Calculated properties

Crystal	Symmetry	Case	experiment	Functional	Remark	Result
WAl	Cmme	-	-	DFT (PBEsol)	-	density of electronic states g(E) within roughly 0.2 eV on either side of the Fermi level 0.587 states/eV per atom; mean carrier speed at the Fermi energy 4.801 10⁵ m/s
cubic ordered SrHf0.5Zr0.5O3	Fm-3m	-	-	SCAN	-	hole effective mass (harmonic mean over directions) 1.259 m_e
α-quartz SiO2	-	-0.5% (0001) biaxial strain	unstrained SiO2 (quartz, P3121): static permittivity = 4.6 (298 K, at 1 MHz)	DFT (PBE)	-	low-frequency dielectric constant 4.6
trigonal HfAsI	P3m1	-2% (0001) biaxial strain	-	PBE+D3(BJ)	-	minimum optical phonon frequency ω_min at the Γ point (imaginary modes negative) 78.03 1/cm; orientationally averaged electronic relative permittivity ε_r,∞ 13.18
tetragonal ordered Ba0.5Sr0.5HfO3	I-42m	-1% (110) biaxial strain	-	DFT (PBE)	-	mean atomic volume 14.3 Å³ per atom
hexagonal ordered In0.5Al0.5Sn2As	P-6m2	-	-	DFT (PBEsol)	-	computed band gap 0.00 eV
orthorhombic ordered Hf0.25Zr0.75O2	Pmm2	-0.8% (100) biaxial strain	-	DFT (PBE)	-	mean atomic volume 11.4 Å³ per atom
Pb2SnGe	P-4m2	-	-	DFT (LDA)	-	density of electronic states g(E) within roughly 0.2 eV on either side of the Fermi level 0.140 states/eV per atom
trigonal ordered In0.75Ga0.125Al0.125N	P3m1	+3% (0001) biaxial strain	-	DFT (LDA)	-	computed minimum direct band gap 0.348 eV
WMoS4	P-6m2	-	-	PET-OMAD-S+D3(BJ) (machine-learned potential)	without LO-TO splitting	highest phonon wavenumber at q = 0 (without LO–TO splitting) 469 1/cm
Li2Ag3	I4/mmm	+2.4% biaxial strain in the (001) plane	-	DFT (r2SCAN)	doubtful: the k-mesh, or the interpolation on it, may be too coarse	density of electronic states g(E) within roughly 0.2 eV on either side of the Fermi level 0.266 states/eV per atom
monoclinic Al2InYN4	Cm	with the lattice vectors of YInGa2N4	-	vdW-DF2	doubtful	hole effective mass (harmonic mean over directions) 0.564 m_e
monoclinic TaBi2SbO8	Cm	-	-	SevenNet-0 (machine-learned potential)	-	mean atomic volume 14.2 Å³ per atom
monoclinic Ga2InSc3N6	C2/c	-	-	DFT (r2SCAN)	-	mean atomic volume 11.0 Å³ per atom
ZrSe2	-	free-standing 2D crystal, +2.4% uniaxial strain along the shortest lattice vector, other dimensions fixed	-	PBE0@PBE	-	computed minimum direct band gap 2.669 eV
MgCdZn2O4	Cm	-	-	SevenNet-0 (machine-learned potential)	-	bulk elastic modulus 116 GPa
Cu3In4	I4/mmm	-	-	DFT (r2SCAN)	-	density of electronic states g(E) within roughly 0.2 eV on either side of the Fermi level 0.352 states/eV per atom
spinel CoCr2O4	Fd-3m	-	volume = 10.34 Å³/atom (diffraction)	PET-OMat-S (machine-learned potential)	-	mean atomic volume 10.9 Å³ per atom
monoclinic Ti7CoK3O17	Cm	-	-	PBE+U	-	heat of formation -3.11 eV atom⁻¹
orthorhombic CrB	Pnma	-	CrB (Cmcm): volume = 8.55 Å³/atom (diffraction)	MACE-MPA-0 (machine-learned potential)	-	mean atomic volume 8.4 Å³ per atom
rhombohedral ordered GaP0.2Sb0.8	R3m	-	-	rSCAN	doubtful: it includes the strain energy of another functional's geometry	heat of formation -0.23 eV atom⁻¹
tetradymite-type Sb2SeTe2	R-3m	+2.4% [0001] uniaxial strain	-	PBE+D3(BJ)	-	average strain perpendicular to the loading direction -0.525 %
rhombohedral NiAl	R-3m	-	-	DFT (r2SCAN)	-	density of electronic states g(E) within roughly 0.2 eV on either side of the Fermi level 0.374 states/eV per atom; mean carrier speed at the Fermi energy 6.710 10⁵ m/s
tetragonal HfBa2O4	I4/mmm	-	-	optB88-vdW	without LO-TO splitting	highest phonon wavenumber at q = 0 (without LO–TO splitting) 541 1/cm